PET-OMAD-S (machine-learned potential) run on MgTiRhGa [F-43m] (remark: without LO-TO splitting) finished: maximum zone-center phonon frequency (no LO-TO splitting) = 331 1/cm
DFT-PBEsol run on B6C [#166] (remark: without LO-TO splitting) finished: maximum zone-center phonon frequency (no LO-TO splitting) = 1209 1/cm
DFT-r2SCAN run on PbCO2Cl [#12] (remark: without LO-TO splitting) finished: maximum zone-center phonon frequency (no LO-TO splitting) = 1650 1/cm
DFT-r2SCAN run on GaAl2N3 [#164], under 4 GPa pressure (remark: without LO-TO splitting) finished: maximum zone-center phonon frequency (no LO-TO splitting) = 807 1/cm
DFT-r2SCAN run on MnZnSi [#139] (remark: without LO-TO splitting) finished: maximum zone-center phonon frequency (no LO-TO splitting) = 448 1/cm
rev-vdW-DF2 run on α-oxygen [#12], under 6 GPa pressure (remark: without LO-TO splitting) finished: maximum zone-center phonon frequency (no LO-TO splitting) = 1569 1/cm
DFT-r2SCAN run on tetragonal BaO2 [I4/mmm], -3% biaxial strain in the (110) plane (remark: without LO-TO splitting) finished: maximum zone-center phonon frequency (no LO-TO splitting) = 938 1/cm [observed: unstrained BaO2 (I4/mmm): highest zone-centre phonon 843 cm⁻¹ (powder, Raman)]
DFT-r2SCAN run on molybdenum diarsenide [#12] (remark: without LO-TO splitting) finished: maximum zone-center phonon frequency (no LO-TO splitting) = 302 1/cm